Tl3SbO3 in R3m was studied in HSE06 with spin-orbit coupling, where its CBM spin splitting (HSE06) equals 64 meV, its HSE06+SOC band gap equals 1.73 eV, its proportion of spin along one axis at the top of the valence band (HSE06 functional) equals 93 %, its HSE06 spin-splitting energy ΔE at the VBM equals 3 meV, its CBM Rashba splitting coefficient calculated with HSE06 equals 0.21 eV Å and its VBM Rashba splitting coefficient calculated with HSE06 equals 0.06 eV Å. InYCs₂H₆ in Fm3̄m was studied in HSE06, where its calculated band-gap energy equals 2.0 eV. CuPN₂ in I4̄2d was studied in HSE06, where its calculated band-gap energy equals 3.3 eV. cadmium(II) selenide (CdSe) in F4̄3m was studied in a learned potential, Reuss's bound at 300 K, on a structure that the potential relaxed and DFT didn't, where its Reuss bulk modulus at 300 K from a machine-learning interatomic potential equals 56.8 GPa. Experimentally, CdSe (P63mc) has a bulk modulus of 53 GPa. Within r2SCAN, AgSbI₄ in C2/m is found to have an electron effective mass of 0.52 m₀. 6R-tantalum disulphide was studied in r2SCAN+rVV10, where its cell volume per atom equals 19 Å3/atom. Experiment gives TaS2 (Fmm2) a volume of 35.06 Å³/atom (diffraction). Within RPBE, Heusler InAg₂La (compare: mixture) is found to have a GGA-RPBE atomic volume of 24.76 Å3/atom and a ΔEf (RPBE) of -0.365 eV atom⁻¹. When it is measured, the volume is 22.90 Å³/atom (diffraction). Within r2SCAN, AlHgLi₂ in P4/mmm is found to have a fraction of incident solar radiation absorbed by a flat surface of 19 %, a plasmonic FOM (−Re ε/Im ε) at 350 nm of 2.94, a 350 nm reflectivity of 82 %, a T_vis (daylight, 10 nm thick film) of 16 %, a reflectivity difference ΔR between polarisations at λ = 350 nm of 1 points and an ωp,mid/ωp,max (principal values) of 1.